| Compound | Symmetry | System | Theory | Remark | Result | experiment |
|---|---|---|---|---|---|---|
| InSbSe4 | P2/m | - | rVV10 | - | lattice constant a 5.486 Å; lattice constant b 4.045 Å; lattice constant c 7.102 Å; density 5.848 g/cm³; mean distance to the nearest neighbour 2.817 Å | - |
| Zn4SiGe3O12 | Cm | +3% biaxial strain in the (010) plane | HSE06 | - | lattice constant a 14.46 Å; lattice constant b 5.627 Å; lattice constant c 10.50 Å; density 3.951 g/cm³; mean distance to the nearest neighbour 1.752 Å; shortest distance from Zn to its first shell of neighbours 1.945 Å | - |
| NbWMoSe6 | Cm | - | r2SCAN+rVV10 | - | lattice constant a 12.97 Å; lattice constant b 3.367 Å; lattice constant c 10.10 Å; density 7.438 g/cm³; mean distance to the nearest neighbour 2.537 Å; β of the conventional cell 121.0 ° | - |
| Sn2WMoS8 | P3m1 | -1.5% uniaxial strain along [1-100] | rev-vdW-DF2 | - | lattice constant a 3.349 Å; shortest distance from Mo to its first shell of neighbours 2.448 Å; longest distance from Mo to its first shell of neighbours 2.467 Å | - |
| C4H9NO3 | P2_12_12_1 | - | HSE06+D3 | - | lattice constant a 5.086 Å; lattice constant b 7.656 Å; lattice constant c 13.48 Å; density 1.507 g/cm³; mean distance to the nearest neighbour 1.094 Å | a = 5.417, b = 9.174, c = 11.474 Å (100 K, diffraction, on the paper's own axes) |
| CsInI3 | R-3 | +0.75% biaxial strain in the (0001) plane | PBEsol | - | lattice constant a 8.586 Å; lattice constant c 20.59 Å; density 4.762 g/cm³; mean distance to the nearest neighbour 3.219 Å; shortest distance from Cs to its first shell of neighbours 4.069 Å; longest distance from Cs to its first shell of neighbours 4.517 Å | - |
| Ga7AlAs2Sb6 | Pm | +0.8% biaxial strain in the (001) plane | r²SCAN | - | lattice constant a 8.604 Å; lattice constant b 4.302 Å; lattice constant c 11.92 Å; density 5.252 g/cm³; mean distance to the nearest neighbour 2.574 Å; shortest distance from Sb to its first shell of neighbours 2.614 Å | - |
| Ga4NAsSb2 | P3m1 | - | r²SCAN | - | lattice constant a 3.983 Å; lattice constant c 13.28 Å; density 5.564 g/cm³; mean distance to the nearest neighbour 2.336 Å | - |
| orthorhombic silicon diselenide | - | -3% biaxial strain in the (001) plane | r2SCAN+D3(BJ) | - | lattice constant a 5.766 Å; lattice constant b 9.378 Å; lattice constant c 5.848 Å; density 3.908 g/cm³; mean distance to the nearest neighbour 2.279 Å; shortest distance from Si to its first shell of neighbours 2.279 Å | SiSe2 (Ibam): a = 5.998 Å (structure determination, on the paper's own axes); unstrained SiSe2 (Ibam): density 3.65 g/cm³ |
| Pt3Ni | P6_3/mmc | at 8 GPa | PBEsol | - | lattice constant a 5.324 Å; lattice constant c 4.446 Å; density 19.59 g/cm³; mean distance to the nearest neighbour 2.642 Å; mean distance from the Pt site to its 12 nearest neighbours 2.684 Å | - |
| Sr2GeF8 | C2/m | - | r²SCAN | - | lattice constant a 9.863 Å; lattice constant b 7.471 Å; lattice constant c 4.681 Å; density 4.086 g/cm³; mean distance to the nearest neighbour 2.021 Å; β of the conventional cell 109.6 ° | - |
| SrMgSi | Pnma | -2% uniaxial strain along [100] | HSE06 | - | lattice constant a 7.647 Å; lattice constant b 4.592 Å; lattice constant c 8.521 Å; density 3.107 g/cm³; mean distance to the nearest neighbour 2.934 Å; shortest distance from Mg to its first shell of neighbours 2.790 Å | - |
| AlW8 | I4/mmm | - | r²SCAN | - | lattice constant a 9.502 Å; lattice constant c 3.154 Å; density 17.47 g/cm³; mean distance to the nearest neighbour 2.707 Å | - |
| W3Mo4 | Fmm2 | +1.6% uniaxial strain along [001] | r²SCAN | - | lattice constant a 3.150 Å; lattice constant b 4.452 Å; lattice constant c 31.79 Å; density 13.94 g/cm³; mean distance to the nearest neighbour 2.727 Å; shortest distance from W to its first shell of neighbours 2.727 Å | - |
| MgAg2F8 | I422 | - | HSE06 | - | lattice constant a 5.401 Å; lattice constant c 9.926 Å; density 4.497 g/cm³; mean distance to the nearest neighbour 1.941 Å | - |
| Pb3Hg2Se2Te3 | R3m | - | r²SCAN | - | lattice constant a 4.436 Å; lattice constant c 53.53 Å; density 8.540 g/cm³; mean distance to the nearest neighbour 3.018 Å | - |
| Ba2MgF6 | I4/mmm | - | HSE06 | - | lattice constant a 4.042 Å; lattice constant c 16.54 Å; density 5.076 g/cm³; mean distance to the nearest neighbour 2.245 Å | - |
| GeBi2Se2Te2 | R-3m | at 2 GPa | r²SCAN | - | lattice constant a 4.107 Å; lattice constant c 39.53 Å; density 7.798 g/cm³; mean distance to the nearest neighbour 2.886 Å; shortest distance from Bi to its first shell of neighbours 2.899 Å; longest distance from Bi to its first shell of neighbours 2.899 Å | - |
| ordered In0.75Ga0.25Sn | Cmmm | - | r²SCAN | - | lattice constant a 4.199 Å; lattice constant b 4.813 Å; lattice constant c 20.57 Å; density 7.104 g/cm³; mean distance to the nearest neighbour 3.152 Å | - |
| Al3GaBP5 | Cm | - | HSE06 | - | lattice constant a 19.48 Å; lattice constant b 3.707 Å; lattice constant c 5.308 Å; density 2.848 g/cm³; mean distance to the nearest neighbour 2.211 Å; β of the conventional cell 105.8 ° | - |
| In2AlP2As | P3m1 | +0.8% biaxial strain in the (0001) plane | HSE06 | - | lattice constant a 4.145 Å; lattice constant c 20.15 Å; density 4.361 g/cm³; mean distance to the nearest neighbour 2.492 Å; shortest distance from P to its first shell of neighbours 2.359 Å; longest distance from P to its first shell of neighbours 2.566 Å | - |
| CrRhNi2 | F222 | - | r²SCAN | doubtful | lattice constant a 5.108 Å; lattice constant b 5.110 Å; lattice constant c 7.316 Å; density 9.471 g/cm³; mean distance to the nearest neighbour 2.554 Å; shortest distance from Cr to its first shell of neighbours 2.554 Å | - |
| NbCu7 | Fm-3m | - | r²SCAN | - | lattice constant a 7.394 Å; density 8.834 g/cm³; mean distance to the nearest neighbour 2.614 Å | - |
| Al4CO4 | Cmc21 | +1% biaxial strain in the (001) plane | HSE06 | - | lattice constant a 5.791 Å; lattice constant b 8.637 Å; lattice constant c 9.018 Å; density 2.708 g/cm³; mean distance to the nearest neighbour 1.806 Å; shortest distance from C to its first shell of neighbours 1.906 Å | Al4CO4 (Cmc21): a = 5.76, b = 8.537, c = 9.121 Å (diffraction, on the paper's own axes) |